DFT results

- PtPdSe4(001) slab (space group P2_1/c), slab thickness = 8.9 Å: HSE06@PBE calculated bandgap 0.88 eV
- Fe2CoNi (space group Cm), (010) surface, 7.5 Å film: PBE net magnetization 1.96 Bohr magnetons per atom
- khatyrkite (Al2Cu), neutral vacant Cu site, Cu-rich case, periodic cell with 24 atoms: PBE+D3(BJ) (remark: doubtful: it includes the strain energy of another functional's geometry) energy of formation 1.16 eV
- W2CrMoO12 (space group Cm), nanosheet, 2-layer: rVV10 (remark: doubtful) mean NN distance 1.749 Å, height difference Δz between the highest and lowest atoms 13.62 Å, average interlayer spacing 7.222 Å
- Bi2Sb2S3Se3 (space group Cm): PBE+D3(BJ) average electron effective mass 0.21 m_e
- Hf4Zr4C3N5 (space group P1), neutral vacant Zr site (site 2 of 4), 32-atom supercell: PBE electronic DOS in a window of about ±0.4 eV centered on the Fermi energy 0.203 states/eV per atom
- MgNiH3 (space group Pm-3m): revPBE average volume per atom 7.6 Å3/atom
- GeSb2Se2Te2 (space group R3m), sheet, 1 layer: rSCAN (remark: doubtful: it includes the strain energy of another functional's geometry) E_f -0.11 eV/atom
- Hf3Ge3N4O6 (space group Amm2): HSE06 calculated bandgap 2.24 eV
- BiScSTe2, nanosheet: rVV10+U (remark: doubtful) ionisation energy 5.95 eV
- Zr3CN (space group R-3): PBEsol unit-cell parameter a 5.652 Å, c lattice constant 15.80 Å
- double perovskite Ba2ScNbO6 (space group Fm-3m), Ti-for-Sc substitution, 1-in-4 replacement: PBEsol substitutional energy 1.38 eV
- FeB-type titanium monosilicide(100) slab (space group Pnma), slab thickness = 12.9 Å: PBEsol WF 2.98 eV
- Ag3Al4 (space group R3m), (11-20) surface, 4.4 Å film: PBEsol WF 4.49 eV
- Sr4Bi3 (space group I-43d), neutral vacant Bi site, 28-atom supercell: WC (remark: doubtful: the average over energy may be far from the value at the Fermi level itself, and can even change the other way) electronic DOS in a window of about ±0.4 eV centered on the Fermi energy 0.211 states/eV per atom
- rutile (titanium(IV) oxide), (110) slab, slab thickness = 6.4 Å: PBEsol ionisation energy 7.37 eV [lab value: ionisation energy 8.2 eV ((110) face)]
- ordered Ta0.25Nb0.75Co2 (space group P-4m2), Hf-for-Nb substitution (next to 12 Co and 4 Nb), 1-in-6 replacement: PW91 electronic DOS in a window of about ±0.4 eV centered on the Fermi energy 1.392 states/eV per atom
- Mo3SeS2Te3, nanosheet: HSE06 calculated bandgap 1.95 eV
- calcium dichloride(110) slab (space group Fm-3m), slab thickness = 7.0 Å: HSEsol calculated bandgap 5.48 eV [lab value: bulk CaCl2 (Pnnm): band gap 10.5 eV (single crystal, XPS and quantum yield)]
- TaMo3S8 (space group P-6m2), N substituting for S (site 4 of 4), 12.5% N: rev-vdW-DF2 electronic DOS in a window of about ±0.4 eV centered on the Fermi energy 0.078 states/eV per atom
- iron diantimonide(001) slab (space group Pnnm), slab thickness = 4.7 Å: PBE (remark: doubtful: it includes the strain energy of another functional's geometry) surface energy per unit area 1.17 J m-2
- CrZn3As2Cl2 (space group Cmm2), neutral vacant As site, 32-atom supercell: LDA electronic DOS in a window of about ±0.4 eV centered on the Fermi energy 0.223 states/eV per atom, spin polarization around the Fermi energy 80.86 %, net μ_spin per cell 15 Bohr magnetons, maximum local spin moment 4.075 Bohr magnetons
- Ti4NbN5 (space group R-3m): PBE E_f -1.60 eV/atom
- ordered Ga0.25Al0.75As(010) slab (space group Cm), slab thickness = 6.0 Å: HSE06@PBE ionisation energy 5.82 eV
- BaFeNiAl9 (space group P-6m2), neutral Al self-interstitial, 24-atom supercell: PBEsol maximum host-atom displacement 2.381 Å
- chalcopyrite CuGaSe2 (space group I-42d): r2SCAN average volume per atom 21.8 Å3/atom [lab value: volume 21.76 Å³/atom (293 K, diffraction)]
- Ga8P7N (space group Fm-3m): LDA (remark: doubtful: it includes the strain energy of another functional's geometry) ΔE_mix vs. Fm-3m GaN and Fm-3m GaP 93.77 meV atom⁻¹
- Sr2TiPbO6 (space group P4mm): PBE shear modulus (VRH average) 42.12 GPa, aggregate Young's modulus Y (VRH) 107.5 GPa, elastic modulus C11 206.4 GPa, elastic modulus C12 70.71 GPa, elastic modulus C13 62.65 GPa, elastic modulus C33 63.43 GPa
- RbLiO (space group P63/mmc), Ni substituting for Li, 1 in 8: SCAN net μ_spin per cell 1 Bohr magnetons, maximum local spin moment 0.900 Bohr magnetons
- InGaAsSb(11-20) slab (space group P3m1), slab thickness = 4.3 Å: PBEsol CBM depth below vacuum 3.74 eV
- Al2AsP (space group P3m1), neutral Al-on-P antisite (site 1 of 2), 32-atom cell, from the pure elements: PBEsol (remark: doubtful: it includes the strain energy of another functional's geometry) energy of formation 4.26 eV
- Hf2SnSO5, nanosheet: RPBE (remark: doubtful) CBM depth below vacuum 4.09 eV